When ordered Cs0.5Rb0.5HCl2 [I422] is calculated with PET-OMat-S (machine-learned potential), the bulk modulus B0 is 11 GPa.

We ran MACE-MPA-0 (machine-learned potential) on ordered Mg0.5Hg0.5S(010) [Cm] (6.2 Å thick film) and found that its E_surf is 0.37 J m-2.

We ran r²SCAN on Sc3Cu2Al [P4/mmm] and found that its cell volume per atom is 17.8 Å³ per atom.

In experiments on bulk SnBr2 (Pnma), the band gap is 3.5 eV (single crystal, 300 K, optical absorption). We ran HSE06 on a nanosheet of SnBr2 [P-3m1] (4-layer-thick film) and found that its calculated lowest direct bandgap is 2.866 eV.

We ran r2SCAN+SOC on the point defect v_{Sn}^0 (7-fold site) in Rh3Sn7 [Im-3m] (supercell size: 40 atoms) and found that its average DOS within approximately ±0.4 eV of the Fermi level is 0.352 states/eV per atom.

When ScRh2Pt [P4/mmm] is calculated with LAK, the average DOS within approximately ±0.4 eV of the Fermi level is 0.838 states/eV per atom.

When MgCd3Zn2S6 [Cm] is calculated with r²SCAN, the enthalpy of formation is -0.98 eV atom⁻¹.

We ran r²SCAN on rock-salt PbTe(110) [Fm-3m] (6.8 Å thick film) and found that its E_surf is 0.50 J m-2.

When rutile VO2(001) (5.6 Å thick film) is calculated with LDA, the average DOS within approximately ±0.2 eV of the Fermi level is 0.648 states/eV per atom, the spin polarization near the Fermi level is 57.83 % and the largest single-site spin moment (m_max) is 0.987 Bohr magnetons.

When SrRh4Si3 [P4/mmm] is calculated with rev-vdW-DF2, the average DOS within approximately ±0.4 eV of the Fermi level is 0.370 states/eV per atom.

When the (100) surface of Pu2Rh2In [P4/mbm] (11.1 Å film) is calculated with PBEsol, the average nearest-neighbor distance ⟨dNN⟩ is 2.739 angstrom, the film thickness measured between the outermost atomic centers is 9.734 angstrom and the minimum nearest-neighbour distance is 2.713 angstrom.

We ran r2SCAN+SOC on LaCN2F(100) [Cmcm] (3.8 Å thick film) and found that its valence band maximum below the vacuum level is 6.48 eV.

When CuSbTe(001) [Pnma] (9.0 Å thick film) is calculated with HSEsol (remark: doubtful), the work function φ is 4.95 eV.

When the (110) surface of KAgC2 [P4/mmm] (9.0 Å film) is calculated with r²SCAN, the E_surf is 0.18 J m-2.

When CaBiS2Br [C2/m] is calculated with PBEsol, the cell volume per atom is 26.5 Å³ per atom.

When TiPt3Te8 [P-3m1] is calculated with HISS, the average DOS within approximately ±0.4 eV of the Fermi level is 0.329 states/eV per atom.

When Li substituting for Pt (next to 3 Pt and 3 Te) in Pt2Te3 [C2/m] (1 in 12) is calculated with vdW-DF-cx (remark: doubtful: it includes the strain energy of another functional's geometry), the substitution energy E_sub is 0.20 eV.

We ran HSE06 on In3Al2Ga2P2As5 [Cm] and found that its enthalpy of formation is -0.46 eV atom⁻¹.

When P substituting for Se in a sheet of TeSe2 (1 in 24) is calculated with LDA (remark: doubtful), the work function φ is 5.77 eV.

When the (100) surface of TiTa [Cmmm] (4.6 Å film) is calculated with HSE06 (remark: doubtful: it includes the strain energy of another functional's geometry), the E_surf is 2.26 J m-2.

When the point defect Pb_{In} in YCu4In [F-43m] (substitution level 1/8) is calculated with HSE06, the calculated energy of the lowest unoccupied state relative to the highest occupied state is 0.000 eV.

When the point defect Se_{i}^0 in ordered Cd0.125Zn0.875Se0.125Te0.875 [P1] (32-site supercell, all Δμ = 0 relative to the elemental phases) is calculated with LDA (remark: doubtful: it includes the strain energy of another functional's geometry), the energy of formation is 1.36 eV.

We ran PBEsol on ordered Hf0.5Zr0.5NbSn(100) [I4mm] (4.0 Å thick film) and found that its E_surf is 2.03 J m-2.

We ran r²SCAN on the point defect Pb_{As} (3-fold site) in Cd2GeAs4 [Pnma] (substitution level 1/16) and found that its a-axis lattice constant is 7.247 angstrom, its unit-cell edge length b is 7.564 angstrom, its unit cell dimension c is 12.81 angstrom, its average distance from the dopant site to its 3 nearest neighbors is 2.730 angstrom and its relative change in volume per atom is 1.129 %.